First-principles data

With r²SCAN, we obtain for Sr8Mg2NiPt [Imm2] a ρ of 3.73 g cm⁻³, a formation energy with respect to competing phases of 72 meV/atom, a cohesive energy of 2.52 eV per atom and a density of states at the Fermi energy of 0.74 per eV per atom.

Calculations on SrGd2ThAs4 [P2/c] with r2SCAN+rVV10 yield a compression modulus of 74 GPa.

Calculations on NbCu7 [Fm-3m] with r²SCAN yield an average volume per atom of 12.6 Å3/atom.

Calculations on MgPtO3 [R-3] (temperature: 300) with r²SCAN yield a largest principal value of the r2SCAN BTE lattice thermal conductivity tensor at 300 K of 24.73 W m⁻¹ K⁻¹, an average LTC at 300 K excluding isotope scattering, from r2SCAN Boltzmann transport calculations of 21.28 W m⁻¹ K⁻¹, a τ_4ph⁻¹/τ_tot⁻¹ for heat-carrying modes (r2SCAN-BTE, T = 300 K) of 4.3 %, a MFP below which phonons contribute 50% of κ_lat at 300 K (r²SCAN, BTE) of 73.6 nm, a lattice contribution to the thermal conductivity along a at 300 K (Boltzmann transport, r2SCAN functional) of 24.73 W m⁻¹ K⁻¹ and a lattice thermal cond. κ_latt ∥ b (T = 300 K, r2SCAN, Boltzmann eq.) of 24.73 W m⁻¹ K⁻¹.

With r²SCAN, we obtain for spinel trizirconium tetranitride (temperature: 300) a r2SCAN BTE lattice thermal conductivity along c at 300 K of 9.09 W m⁻¹ K⁻¹.

With PBEsol, we obtain for Sr2NbO4 [I4/mmm] a ρ of 5.50 g cm⁻³, a formation energy with respect to competing phases of 27 meV/atom and a density of states at the Fermi energy of 0.36 per eV per atom.

With r²SCAN, we obtain for the bismuth orthoborate (111) surface [Cc] a surface energy per unit area of 0.56 J m-2.

With r2SCAN+rVV10, we obtain for silver diphosphide [P21/c] an average volume per atom of 18.6 Å3/atom. In experiments on AgP2 (P21/c), the volume is 18.76 Å³/atom (diffraction).

With r2SCAN+U, we obtain for Mo2Si2O7 [P21/c] a fraction of the positive contribution to thermal expansion canceled by modes with negative Grüneisen parameters at 300 K (r2SCAN+U) of 21 %, a mean linear CTE at 300 K (r2SCAN+U, full QHA) of 2.3 ×10⁻⁶ K⁻¹ and a thermoelastic relaxation strength at 300 K (r2SCAN+U) of 0.99 parts per thousand.

With PBEsol, we obtain for NbW3C3 [Pm-3m] an E_f of -0.12 eV per atom.

Calculations on Sr3BiN [P63/mmc] (temperature: 600, bands: hse06, carriers: holes, doping: 19) with derived from AMSET without the carriers' screening of phonons (r2SCAN's bands fitted to HSE06's, with spin-orbit coupling), and from the phonons' Boltzmann equation (r2SCAN+rVV10) yield a p-type zT_max at 600 K with κ_lat extrapolated from 300 K of 0.31.

With r²SCAN, we obtain for the Ra2BiO4 (110) surface [I4/mmm] a surface energy per unit area of 0.49 J m-2.